Calculated properties

NiAgIn in P3m1, no. 156 by GGA-PBE => electronic density of states near the Fermi level (within about 0.2 eV) 0.484 states/eV per atom
LaRhAs in I41md, no. 109 by GGA-PBEsol => atomic volume 21.4 A^3/atom [experiment: volume 21.84 Å³/atom (diffraction)]
FeRu in P4/mmm, no. 123, uniaxial strain ∥ [100]: +1%, transverse dimensions constant by GGA-PBE (remark: doubtful) => lowest zone-center optical phonon frequency (negative if imaginary) 94.23 cm-1
BaSrZr2O6 in Amm2, no. 38 by GGA-PBEsol => atomic volume 14.4 A^3/atom
Mg2SnGeO4 in Cm, no. 8, uniaxial strain ∥ [100]: -1% by rev-vdW-DF2 => lattice parameter a 4.339 angstrom, lattice parameter b 4.328 angstrom, c-axis lattice parameter 11.04 angstrom, volumetric mass density 4.872 g/cm³, avg. NN distance rNN 2.057 angstrom, minimum first-shell coordination distance d_min of Ge 1.925 angstrom
thenardite (sodium sulfate) in Fddd, no. 70, (001) plane strained biaxially by -1.5% by AM05 => calculated electronic band gap 5.55 eV
InGa4AlP6 in R3, no. 146, (0001) plane strained biaxially by -1% by GGA-PBEsol => strain along the (0001) plane normal 0.457 %
In2GaSe2S2 in P3m1, at 8 GPa by PBE+D3(BJ) => electronic density of states near the Fermi level (within about 0.2 eV) 0.479 states/eV per atom
Pb2TiSnO6 in P4/mmm, no. 123 by HSE06 => calculated direct band gap 3.475 eV
TaWS4 in P-6m2, no. 187, (0001) plane strained biaxially by +1% by PBE+D3(BJ) => lattice parameter a 3.260 angstrom, c-axis lattice parameter 12.00 angstrom, volumetric mass density 7.411 g/cm³, avg. NN distance rNN 2.443 angstrom, minimum first-shell coordination distance d_min of W 2.429 angstrom, longest W bond length in the first coordination shell 2.429 angstrom
MgCuO2 in P-6m2, no. 187 by PBEsol+U => electronic density of states near the Fermi level (within about 0.2 eV) 0.349 states/eV per atom, ⟨vF⟩ 3.315 10⁵ m/s
MgZn3O4 in I-42m, no. 121, (001) plane strained biaxially by +1.5% by rigid-ion Morse (force field) => atomic volume 11.8 A^3/atom
RuCo5Ni in Cm, no. 8, uniaxial strain ∥ [010]: -1.2% by GGA-PBE => total magnetic moment per atom 1.23 Bohr magnetons per atom
Ge5CSi10 in P1, no. 1 by GGA-PBEsol => E_form 0.11 eV per atom
HfZrTi2O8 in Pm, no. 6, (001) plane strained biaxially by -0.8% by SevenNet-l3i5 (machine-learned potential) => atomic volume 19.2 A^3/atom
YbSe (ytterbium monoselenide) in Fm-3m, no. 225, in the YbS lattice by r2SCAN0 => calculated direct band gap 1.654 eV
In2GeSnO7 in Cm by LAK => calculated electronic band gap 2.53 eV
RbKH2 in P4/mmm, no. 123 by GGA-PBE => lowest zone-center optical phonon frequency (negative if imaginary) 69.90 cm-1, average high-frequency dielectric constant 2.769, orientationally averaged refractive index in the long-wavelength limit 1.664, birefringence (ne − no) -0.002
EuY2Pt3Ge3 in Imm2 by PBE+U => E_form -1.03 eV per atom
TiSi2C3 in P3m1, no. 156, at 5 gigapascals by LDA => electronic density of states near the Fermi level (within about 0.2 eV) 0.337 states/eV per atom
BiI in Pm-3m by LDA (remark: doubtful) => electronic density of states near the Fermi level (within about 0.2 eV) 0.813 states/eV per atom
W3Ru3AlSi2 in P-62m, no. 189, at 8 gigapascals by AM05 => DOS at the Fermi level 0.774 states/eV per atom
TlCu7O4 in P2/m by MACE-MPA-0+D3(BJ) (machine-learned potential) => lowest zone-center optical phonon frequency (negative if imaginary) 36.58 cm-1
1T-tin diselenide, +3.6% [1-100]/[0001] shear strain by r2SCAN+D3(BJ) => energy relative to the unstrained structure 0.876 meV per atom, shearing stress 0.278 GPa
Sb2TaOsO8 in I-4, no. 82 by SevenNet-l3i5 (machine-learned potential) (remark: without LO-TO splitting) => ω_max(Γ) 799 cm-1
CdNi3O4 in Pm-3m, +1% uniaxial strain along [111] by r²SCAN (remark: doubtful) => max. atomic spin moment ms 1.701 μB
Nb3VSe6 in P6322, no. 182 by PET-OMat-S (machine-learned potential) => atomic volume 20.4 A^3/atom
Ti2MoCN2 in P-3m1, no. 164, uniaxial strain ∥ [1-100]: +2.4%, transverse dimensions constant by r²SCAN => electronic density of states near the Fermi level (within about 0.4 eV) 0.402 states/eV per atom, energy relative to the unstrained structure 8.611 meV per atom, uniaxial stress σ (positive in tension) 11.74 GPa
B2 sodium chloride in Pm-3m, no. 221 by r²SCAN => calculated electronic band gap 4.92 eV [experiment: NaCl (rock-salt, Fm-3m): band gap 8.5 eV (approximate)]
Ba2RuTaO6 in P4/mmm, no. 123, (001) in-plane biaxial strain of +3%, no out-of-plane cell relaxation by SCAN => total magnetic moment per atom 0.00 Bohr magnetons per atom
InAlO3 in C2/m, no. 12, at 2 gigapascals by GGA-PBE (remark: doubtful) => orientationally averaged effective hole mass (harmonic average) 4.956 mₑ
W3ReSe8 in P-6m2, no. 187 by PBE+D3(BJ) => electronic density of states near the Fermi level (within about 0.4 eV) 0.246 states/eV per atom, DOS spin polarization near EF 14.66 %, max. atomic spin moment ms 0.281 μB